Simulation summary

- PdCoSi (P4/nmm, no. 129): HSE06 density of electronic states g(E) within roughly 0.2 eV on either side of the Fermi level 0.285 states/eV per atom
- AgNiTi4 (P4/mmm, no. 123), +1% biaxial strain in the (110) plane: LDA density of electronic states g(E) within roughly 0.2 eV on either side of the Fermi level 0.736 states/eV per atom
- SnTi2 (P63/mmc, no. 194), +3% uniaxial strain along [11-20], other dimensions held: PBEsol density of electronic states g(E) within roughly 0.2 eV on either side of the Fermi level 0.660 states/eV per atom, strain-induced change in total energy 10.63 meV per atom, uniaxial stress (+ tensile, − compressive) 6.127 GPa
- Zn4NiAuGa2 (P4/mmm), on the lattice of Zn4NiCuGa2: MGGAC density of electronic states g(E) within roughly 0.2 eV on either side of the Fermi level 0.328 states/eV per atom
- Co2Np (Fd-3m, no. 227), +2.25% biaxial strain in the (001) plane: PBEsol+SOC density of electronic states g(E) within roughly 0.2 eV on either side of the Fermi level 2.595 states/eV per atom, highest spin magnetic moment among all atomic sites 0.008 Bohr magnetons [measured: unstrained Co2Np (Fd-3m): ordered moment 0.5 μB (powder, for Np, 5 K, polarized neutron diffraction at 60 kOe)]
- Mo4Ti5 (P-3m1, no. 164), -2.4% biaxial strain in the (10-10) plane: HSE06 density of electronic states g(E) within roughly 0.2 eV on either side of the Fermi level 0.739 states/eV per atom, strain-induced change in total energy 15.84 meV per atom, mean in-plane stress (negative in compression) -6.686 GPa
- Fe4USi4 (I4/m, no. 87), +3.6% biaxial strain in the (001) plane: PBEsol (remark: not the ground state) density of electronic states g(E) within roughly 0.2 eV on either side of the Fermi level 1.182 states/eV per atom, near-EF spin polarization 57.87 %, highest spin magnetic moment among all atomic sites 2.172 Bohr magnetons, strain-induced change in total energy 21.34 meV per atom, mean in-plane stress (negative in compression) 6.045 GPa
- CsCl-type GaRh: LDA density of electronic states g(E) within roughly 0.2 eV on either side of the Fermi level 0.420 states/eV per atom, average vF 4.462 10⁵ m/s